| Crystal | Symmetry | Case | Theory | Remark | Result | observed |
|---|---|---|---|---|---|---|
| Ca1 Ge4 La1 Ni4 | P4/mmm, #123 | - | PBEsol | - | ρ<sub>calc</sub> 7.082 g/cm3; mean nearest-neighbour distance 2.512 Å; a 4.103 Å; length of lattice vector c 9.811 Å; mean Ni-site bond distance (CN = 4) 2.348 Å | - |
| Fe3 S4 | R-3m, #166 | with the lattice vectors of Bi<sub>3</sub>S<sub>4</sub> | PBEsol+DMFT | - | maximum long-time d-shell magnetic moment in the paramagnetic phase 2.589 μ_B; maximum instantaneous local moment of a d shell 2.859 μ_B | - |
| A15 Nb<sub>3</sub>Al | Pm-3n, #223 | at p = 3 GPa | HISS | - | calculated VBM–CBM gap 0.00 eV | Nb3Al (Pm-3n) at ambient pressure: band gap 0 eV (a metal, no gap) |
| As1 Cs4 Hg2 Sb1 | Amm2, #38 | - | PET-OMat-S (machine-learned potential) | - | lowest zone-centre optic mode frequency (negative when imaginary) -37.19 cm^-1 | - |
| H3PSe4 | Cm | - | rev-vdW-DF2 | - | V/N 22.3 Å³/atom | - |
| Ga1 La4 Zn2 | R-3m, #166 | - | r²SCAN | - | V/N 28.9 Å³/atom | - |
| Mn1 Nb1 O3 | R-3c, #167 | AFM, alternating (0001) planes | HSE06 | - | calculated VBM–CBM gap 0.00 eV | - |
| SrNi2Ga2 | I4/mmm | on the lattice of SrNi2Si2 | r²SCAN | - | N(E) within ~0.2 eV of E<sub>F</sub> 0.686 states/eV per atom | - |
| As4 Ir1 Rh3 Ti4 | P-43m, #215 | - | HSE06 | - | conduction-band effective mass 0.61 m_0 | - |
| Cd2Sn2Se3Te | P4mm | - | TASK | - | N(E) within ~0.2 eV of E<sub>F</sub> 0.069 states/eV per atom | - |
| BiAlH6 | Fm-3m | - | SevenNet-0 (machine-learned potential) | - | V/N 12.8 Å³/atom | - |
| ScAl6GaN8 | P3m1 | - | DD-r²SCANH | - | calculated E<sub>g</sub>^dir 4.892 eV | - |
| LiNbO3-type ZnSnO3 | R3c | +1.2% uniaxial strain along [1-100] | HSE06 | - | a 5.316 Å; length of lattice vector c 13.99 Å; ρ<sub>calc</sub> 6.808 g/cm3; mean nearest-neighbour distance 2.013 Å; distance from tin to the closest atom in its first coordination shell 2.035 Å; longest Sn–X distance (X = first-shell neighbor) 2.110 Å | unstrained ZnSnO3 (R3c): a = 5.262, c = 14.003 Å (powder) |
| Ca3 Mo2 O7 | I4/mmm, #139 | with the lattice vectors of Ca<sub>3</sub>Mn<sub>2</sub>O<sub>7</sub> | r²SCAN | - | mean nearest-neighbour distance 1.990 Å; mean Mo-site bond distance (CN = 6) 1.891 Å | - |
| F6 Ni1 Sb1 | R-3, #148 | at p = 1.5 GPa | LDA (VWN) | - | N(E) within ~0.2 eV of E<sub>F</sub> 0.330 states/eV per atom; near-E<sub>F</sub> spin polarization -70.80 %; largest atomic spin magnetic moment 1.413 μ_B | - |
| C<sub>4</sub>H<sub>8</sub>N<sub>3</sub>O<sub>4</sub>As | P1, #1 | - | LDA | - | calculated VBM–CBM gap 3.37 eV | - |
| C<sub>4</sub>H<sub>20</sub>B<sub>4</sub>Cl<sub>2</sub>N<sub>2</sub>O<sub>6</sub> | P-1, #2 | uniaxially strained by +0.8% along [010] | rVV10 | doubtful | hole eff. mass (directional harmonic avg.) 6.582 m_0 | - |
| Nd1 Rb1 S2 | R-3m, #166 | strained +1.5% in shear between [0001] and [11-20] | HSE06 | - | magnetic moment per atom 0.75 μB per atom | - |
| Al2 In2 S1 Te3 | P3m1, #156 | biaxially strained by -1% in the (0001) plane | rev-vdW-DF2 | - | V/N 30.9 Å³/atom | - |
| Al1 Co1 Pt1 | C2/m, #12 | - | EAM (force field) | - | V/N 13.7 Å³/atom | - |
| Pd5 Rh3 | I-4m2, #119 | - | r²SCAN | - | V/N 14.5 Å³/atom | - |
| Ir1 O4 Pb2 | P4/mmm, #123 | - | PBEsol | - | formation energy from the elements -0.78 eV atom⁻¹ | - |
| β-CuCNS | R3m, #160 | uniaxially strained by +0.8% along [11-20] | DSH | - | calculated VBM–CBM gap 4.68 eV | CuCNS (β, R3m): optical gap 3.6 eV (p-type, absorption edge at 345 nm, diffuse reflectance) |
| Co1 Ni2 Pd1 | P4/mmm, #123 | - | LDA | - | magnetic moment per atom 0.80 μB per atom | - |
| As4 Cd1 Ge2 Mn1 | I-4, #82 | - | MACE-MPA-0 (machine-learned potential) | - | formation energy from the elements -0.03 eV atom⁻¹ | - |
| Bi1 K4 Na2 Sb1 | P-6m2, #187 | - | HSE06 | - | V/N 38.8 Å³/atom | - |
| F7 Ga1 Rb1 Sc1 | Amm2, #38 | - | PBEsol | - | V/N 13.4 Å³/atom | - |
| CO<sub>2</sub> phase I | - | uniaxially strained by +1.5% along [110] | HSE06+D3 | - | ρ<sub>calc</sub> 1.584 g/cm3; mean nearest-neighbour distance 1.162 Å; distance from oxygen to the closest atom in its first coordination shell 1.162 Å; longest O–X distance (X = first-shell neighbor) 1.162 Å | unstrained CO2 (solid, Pa-3): density 1.56 g/cm³ (solid) |
| Al1 In1 Se3 | R3m, #160 | - | r²SCAN+D3(BJ) | - | formation energy from the elements -0.79 eV atom⁻¹ | - |
| Na1 Nb1 O6 Pb1 Sr1 | F-43m, #216 | - | PBEsol | without LO-TO splitting | ω<sub>max</sub>(Γ) 839 cm^-1 | - |
| Hg4SrAs2 | R-3m | - | PET-MAD-S 1.6 (machine-learned potential) | - | lowest zone-centre optic mode frequency (negative when imaginary) 33.44 cm^-1 | - |
| Ir1 Ti5 | P4/mmm, #123 | - | r²SCAN | - | N(E) within ~0.2 eV of E<sub>F</sub> 1.135 states/eV per atom; ΔE (vs. C2/m phase) 34.10 meV atom⁻¹ | - |